Computed values

Calculations on Zr8C3N2 in C2/m, monoclinic with r2SCAN+rVV10 yield a volume per atom of 15.6 Å^3/atom.
Calculations on NiVTa in Amm2, orthorhombic with DFT-r2SCAN yield a volume per atom of 13.7 Å^3/atom.
Calculations on Zn22Ni3 in C2/m, monoclinic with DFT-r2SCAN yield a volume per atom of 13.6 Å^3/atom.
With DFT-r2SCAN, we obtain for Mg5Al2 in Ibam a volume per atom of 21.2 Å^3/atom.
Experiment gives SrZrO3 (Pnma) a volume of 13.79 Å³/atom (diffraction). With r2SCAN+rVV10, we obtain for SrZrO3 in Cmcm a volume per atom of 13.8 Å^3/atom.
With DFT-r2SCAN, we obtain for V12CuAg11F72 in C2/m, monoclinic a volume per atom of 14.8 Å^3/atom.
Calculations on AlPd3Ca2 in R-3m, rhombohedral with r2SCAN+rVV10 yield a volume per atom of 18.6 Å^3/atom.
With DFT-r2SCAN, we obtain for TaIn31S32 in Cm, monoclinic a volume per atom of 24.2 Å^3/atom.
With DFT-r2SCAN, we obtain for SnRh2Sb in Pmc2_1, orthorhombic a volume per atom of 18.6 Å^3/atom.
Calculations on SnScO2 in R-3m, rhombohedral with DFT-r2SCAN yield a volume per atom of 14.9 Å^3/atom.
Calculations on Ga2InN3 in Cmc2_1, orthorhombic with DFT-r2SCAN yield a volume per atom of 12.6 Å^3/atom.
With DFT-r2SCAN, we obtain for Re2N in P6_3/mmc, hexagonal a volume per atom of 11.4 Å^3/atom.
With DFT-r2SCAN, we obtain for ZnCu2SiSeS3 in Cm, monoclinic a volume per atom of 18.6 Å^3/atom.
Calculations on Pd5AlGe in P4/mmm with DFT-r2SCAN yield a volume per atom of 15.3 Å^3/atom.
With DFT-r2SCAN, we obtain for In4LaBa3 in P4/mmm, tetragonal a volume per atom of 36.8 Å^3/atom.
Calculations on Au32O in Pm-3m, cubic (non-spin-polarized) with DFT-r2SCAN yield a volume per atom of 17.4 Å^3/atom.
With DFT-HSE06, we obtain for AlZnLa3S7 in P6_3, hexagonal a volume per atom of 23.2 Å^3/atom.
Measurements on In3Ni2 (P-3m1) find a volume of 17.65 Å³/atom (diffraction). Calculations on In3Ni2 in P-3m1, trigonal with r2SCAN+rVV10 yield a volume per atom of 17.4 Å^3/atom.
With DFT-r2SCAN, we obtain for InHgY in P-62m, hexagonal a volume per atom of 24.6 Å^3/atom.
With DFT-r2SCAN, we obtain for CuCe2Ge in Pmn2_1, orthorhombic a volume per atom of 24.9 Å^3/atom.
Calculations on B2AsP in I-42d, tetragonal with r2SCANh yield a volume per atom of 12.6 Å^3/atom.
Calculations on CuC6O2NH4 in P2_1/c, monoclinic with r2SCAN+rVV10 yield a volume per atom of 9.5 Å^3/atom.
With r2SCAN+rVV10, we obtain for GaCuSeS in I2_12_12_1, orthorhombic a volume per atom of 19.9 Å^3/atom.
Calculations on AlRh2Mg3 in Fd-3m, cubic with DFT-r2SCAN yield a volume per atom of 16.7 Å^3/atom.
With r2SCAN+rVV10, we obtain for ZnCd2Se2S in Cmc2_1, orthorhombic a volume per atom of 25.0 Å^3/atom.
In the lab, ZnMoO4 (P-1) shows a volume of 14.27 Å³/atom (diffraction). Calculations on α-zinc molybdate with r2SCAN+U yield a volume per atom of 14.4 Å^3/atom.
With r2SCAN+U, we obtain for Mo15SnCa16O48 in P-1, triclinic a volume per atom of 12.0 Å^3/atom.
With DFT-r2SCAN, we obtain for NaMgN in P4/nmm a volume per atom of 13.5 Å^3/atom.
With DFT-r2SCAN, we obtain for Ti3GeC in Cmcm, orthorhombic a volume per atom of 13.8 Å^3/atom.
Calculations on Mg4ZnSe5 in Cmc21 with DFT-HSE06 yield a volume per atom of 25.7 Å^3/atom.
With DFT-r2SCAN, we obtain for Al28Nb14C35N in R3, rhombohedral (non-spin-polarized) a volume per atom of 11.1 Å^3/atom.
With r2SCAN+rVV10, we obtain for Zn4Co in I4/m, tetragonal a volume per atom of 12.8 Å^3/atom.